Task: estimate the DFT (PBE) result for CsCl-type HoAu.
Answer: G-modulus 33.8 GPa and Young's modulus of elasticity 90 GPa

Task: estimate the PBEsol against the same mixture result for cubic double perovskite barium yttrium tantalate (compare: mixture).
Answer: PBEsol energy relative to the mixture of competing phases -70 meV atom⁻¹

Q: What does DFT (r2SCAN) give for LiBeAs (P6₃mc)?
A: The E_form is -0.55 eV/atom.

Q: What does r2SCAN+rVV10 give for Tl₅YS₄ (R3m)?
A: The E_form is -0.90 eV/atom.

Q: What does DD-r2SCANH with spin-orbit coupling give for CsCdSb (P-6m2)?
A: The calculated E_g is 0.65 eV.

Task: estimate the a test of r2SCAN+U's magnetic order (no splitting calculated) result for pyr-ferric fluoride.
Answer: HSE06-calculated average altermagnetic (AM) splitting of opposite-spin bands 0.000 eV

Q: What does rev-vdW-DF2 give for K₂ZrS₃ (P2₁/m)?
A: The energy required to release solid S is 2.47 eV/atom and the weight loss as sulfur in the first decomposition step is 6.0 %.

Q: What does r2SCANh give for LuZr₂O₅F (P3m1)?
A: The calculated E_g is 5.25 eV.

Task: estimate the GW (G0W0@r2SCAN) result for Sr₂AlAsO₆ (Fm3̄m).
Answer: calculated E_g 4.19 eV

Q: What does DFT (PBE) give for Sc₃TlB (Pm3̄m)?
A: The calculated density is 5.64 g/cc, the formation energy ΔE_cp relative to the most competing phases is 60 meV atom⁻¹, the energy of cohesion is 4.48 eV/atom and the total density of states (TDOS) at E_F is 0.96 per eV per atom.

Task: estimate the DFT (r2SCAN) result for ScMg₂Ni₆B₂P (R3̄m).
Answer: incompressibility 161 GPa

Task: estimate the DFT (PBE) result for Cs3KAu4 (Pm-3m).
Answer: volume 48.7 Å³/atom

In experiments on CsFe2F6 (Pnma), the volume is 15.69 Å³/atom (298 K, diffraction).
Q: What does DFT (PBE) give for CsFe₂F₆ (Fd3̄m)?
A: The volume is 16.7 Å³/atom.

Q: What does DFT (r2SCAN) give for RbMnH₃ (P6₃/mmc)?
A: The volume is 16.4 Å³/atom.

Q: What does DFT (r2SCAN) give for Ag₂CdGeS₄ (Pmn2₁)?
A: The E_form is -0.45 eV/atom.

Q: What does hybrid DFT (HSE06) give for RbCa(OH)₃ (R3c)?
A: The calculated minimum direct energy gap is 5.83 eV.

Q: What does r2SCAN+rVV10 give for Sr₈Fe₂O₇N₂ (C2/m)?
A: The E_form is -2.33 eV/atom.

Task: estimate the r2SCAN linear response result for RuOF₃ (Cc) (transition: Néel).
Answer: T_N^MFA (linear response) 984 K, θ_CW (linear response) -724 K, width of the magnon spectrum calculated by linear response 268 meV and spin-wave velocity (linear response) 98.6 km s⁻¹

Q: What does DFT (r2SCAN) give for ordered W₀.₅Mo₀.₅O₃ (R3m)?
A: The E_form is -2.17 eV/atom.

Task: estimate the r2SCAN+rVV10 result for CsTl₄Sr₂I₉ (Cm).
Answer: volume 43.5 Å³/atom

Task: estimate the DFT (r2SCAN) result for MnFe₃Rh₄ (Im3̄m).
Answer: maximum magnetic moment on an individual atom 3.91 μB, J_s 1.95 T, absolute value of the spin polarization at E_F 55 % and energy of the lowest non-ferromagnetic order relative to the ferromagnetic state 67 meV per magnetic atom

Q: What does r2SCAN+rVV10 give for ThBC₈ (P1̄)?
A: The volume is 10.5 Å³/atom.

Q: What does hybrid DFT (HSE06) give for Rb₂TiN₂ (Ibam)?
A: The calculated E_g is 2.52 eV.

Task: estimate the r2SCAN+U result for cobalt(IV) oxide (Pa3̄).
Answer: maximum magnetic moment on an individual atom 2.58 μB and J_s 0.00 T